First-principles data

Q: What does DFT (PBEsol) give for In2AsSb (space group P-4m2)?
A: The lattice parameter a is 4.465 Å, the lattice parameter c is 6.299 Å, the theoretical density is 5.636 g/cc, the average nearest-neighbor distance ⟨dNN⟩ is 2.703 Å, the shortest Sb–neighbor distance in the first coordination shell is 2.794 Å and the longest center-to-vertex distance in the Sb coordination polyhedron is 2.794 Å.

Q: What does PET-OMAD-S (machine-learned potential) give for alpha-magnesium hydride?
A: The mean atomic volume is 10.0 Å³ per atom.
In the lab, it shows a volume of 10.27 Å³/atom (diffraction).

Q: What does DFT (PBEsol) give for InO3Sc (space group P63/mmc, no. 194) (on the lattice of InAlO3)?
A: The electron band mass is 0.33 m_e.

Q: What does DFT (PBE) give for tin(II) fluoride (space group P41212, no. 92)?
A: The lowest q = 0 optical phonon frequency ν_opt (minus sign if imaginary) is 31.29 cm^-1, the mean high-frequency relative permittivity is 3.211, the long-wavelength refractive index n∞ averaged over polarisation directions is 1.792 and the double refraction (ne − no) is 0.008.

Q: What does r2SCAN meta-GGA give for NiTa2 (space group Fm-3m) (remark: without LO-TO splitting)?
A: The maximum zone-center phonon frequency (no LO-TO splitting) is 205 cm^-1.

Q: What does PET-OMat-S (machine-learned potential) give for CSi3 (space group P3m1, no. 156)?
A: The lowest q = 0 optical phonon frequency ν_opt (minus sign if imaginary) is 158.5 cm^-1.

Q: What does DFT (PBE) give for orthorhombic calcium hafnate?
A: The computed band gap Eg is 4.78 eV.

Q: What does DFT (PBEsol) give for HgMg3S3Se (space group P3m1) (remark: doubtful)?
A: The mean high-frequency relative permittivity is 5.444 and the long-wavelength refractive index n∞ averaged over polarisation directions is 2.333.